First-principles data

[PBEsol+U] MnGeO4 (space group Cmmm): largest atomic spin magnetic moment = 2.920 Bohr magnetons
[PET-OMat-S (machine-learned potential)] HfFe6Si6 (space group P6/mmm) (remark: not the ground state; without LO-TO splitting): highest-frequency Γ mode without LO–TO splitting = 469 cm⁻¹
[WC] TaV3N4 (space group R-3m): theoretical bandgap = 0.00 eV
[GGA-PBEsol] Ta2W3Ge5Si5 (space group Cm), -3.6% uniaxial strain along [010]: theoretical bandgap = 0.00 eV
[PBE+D3(BJ)] zincblende magnesium sulfide, ε = +1.5% along [111], all other strain components zero (remark: without LO-TO splitting): highest-frequency Γ mode without LO–TO splitting = 336 cm⁻¹; vs measured: unstrained MgS (Fm-3m): highest zone-centre phonon 240 cm⁻¹ (infrared spectroscopy)
[PET-MAD-S 1.6 (machine-learned potential)] Sn3N4 (tin nitride) (space group P31c): incompressibility = 119 GPa; vs measured: Sn3N4 (γ, spinel, Fd-3m): bulk modulus 149 GPa (equation of state)
[optB86b-vdW] cubic lanthanum aluminate, -2% (001) biaxial strain: total energy per atom referenced to zero strain = 11.67 meV/atom, direction-averaged in-plane stress σip (positive for tension) = -8.653 GPa
[PET-OMAD-S (machine-learned potential)] Ga5Al3Sb3As5 (space group P3m1) (remark: without LO-TO splitting): highest-frequency Γ mode without LO–TO splitting = 347 cm⁻¹
[DFT-LDA] Co2P (space group Fm-3m), +2.25% biaxial strain in the (001) plane: theoretical bandgap = 0.00 eV
[DFT-LDA] Ge3Pb5C5Sn3 (space group P3m1) (remark: doubtful: it includes the strain energy of another functional's geometry): formation energy = 0.97 eV atom⁻¹
[PET-OMat-S (machine-learned potential)] CoNi2Cu (space group I-4m2) (remark: without LO-TO splitting): highest-frequency Γ mode without LO–TO splitting = 278 cm⁻¹
[GGA-PBEsol] ordered Mg0.4Cd0.6O (space group Imm2), constrained to the Mg2Zn3O5 lattice (remark: doubtful): hole effective mass (harmonic mean over directions) = 0.680 mₑ
[GGA-PBE] GaAl2N3 (space group P3m1), -2% (0001) biaxial strain: length of lattice vector a = 3.095 Å, lattice parameter c = 15.44 Å, density = 4.296 g/cm^3, mean nearest-neighbour distance = 1.899 Å, shortest center-to-vertex distance in the Ga coordination polyhedron = 1.919 Å, distance from gallium to the furthest atom in its first coordination sphere = 1.979 Å
[GW (G0W0@LDA)] MgO (magnesium oxide) (space group Fm-3m), +1% [111] uniaxial strain: theoretical bandgap = 7.39 eV; vs measured: unstrained MgO (Fm-3m): band gap 8.0 eV (probably optical gap)
[GFN1-xTB (tight binding)] In2Ga2P3As (space group R3m), +3% (0001) biaxial strain: total energy per atom referenced to zero strain = 16.00 meV/atom, direction-averaged in-plane stress σip (positive for tension) = 3.378 GPa
[mBJ] KNaSbNbO6 (space group F-43m), +1.5% biaxial strain in the (110) plane (remark: doubtful): hole effective mass (harmonic mean over directions) = 1.792 mₑ